Calculated properties

formula & symmetry & system & theory & calculated E_g (direct) [eV] & experiment \\
\hline
2H-SiC & - & starting from the wurtzite structure & HSE06 & 5.019 & SiC (cubic, F-43m): smallest direct gap = 6.0 eV (300 K) \\
KLaNBr & R3m & +1.6% isotropic strain within the (11-20) plane & r2SCAN+D4 & 2.867 & - \\
Rb2GeSe3 & C2/m & -2.4% [001] uniaxial strain, lateral dimensions fixed & PBE0@PBE & 3.240 & - \\
rock-salt NaCl & Fm-3m & on the lattice of AgCl & HSE06 & 6.657 & unstrained NaCl (Fm-3m): band gap = 8.97 eV \\
GaAlN2 & P3m1 & - & GW (G₀W₀@PBE) & 4.298 & - \\
SiO2 & I4/mmm & at 12 gigapascals & HSE06@PBE & 7.159 & SiO2 (P42/mnm) at ambient pressure: optical gap = 8.75 eV (single crystal, 290 K, optical absorption threshold) \\
ordered ZrS0.5Se1.5 & - & freestanding sheet, using the Sn2SSe3 cell parameters & MS2 & 0.895 & - \\
wurtzite MgO & - & - & GW (G₀W₀@LDA) & 6.121 & MgO (Fm-3m): band gap = 7.7 eV (direct, optical) \\